Simulation summary

Y166 in P6/mmm, #191 by GGA-PBEsol => crystallographic density D_x 8.512 g/cc, average nearest-neighbor distance ⟨d_NN⟩ 2.725 Å, a-axis length 5.371 Å, cell length c 8.830 Å, average Y-site bond length (20 nearest neighbors) 3.305 Å [observed: a = 5.536, c = 9.015 Å (X-ray diffraction)]
half-Heusler niobium iron antimonide by LDA => ΔH_f -0.44 eV/atom
nickel carbonate in R-3c, #167, uniaxial ε_[11-20] = +2%, ε_⊥ = 0 by PET-OMat-S (machine-learned potential) => E(ε) − E(0) 3.181 meV/atom, σ (uniaxial, tension positive) 5.224 GPa
monoclinic hafnia in P21/c, #14 by GGA-PBE => volume 11.7 Å³ per atom [observed: volume = 11.53 Å³/atom (diffraction)]
cubic perovskite CaMoO3 by WC => electronic DOS in a window of about ±0.2 eV centered on the Fermi energy 0.347 states/eV per atom
tantalum cobalt boride (Ta2CoB2) in P4/mbm, #127 by GGA-PBE => largest atomic spin magnetic moment 1.070 Bohr magnetons
zirconium molybdenum ruthenium nitride (ZrMoRu2N2) in P4mm, #99, under 8 GPa pressure by LDA (remark: doubtful) => minimum first-shell distance around Zr 2.132 Å, longest Zr bond length in the first coordination shell 2.132 Å
Cd3STe2 in I-4m2, #119 by GGA-PBE => compression modulus 40 GPa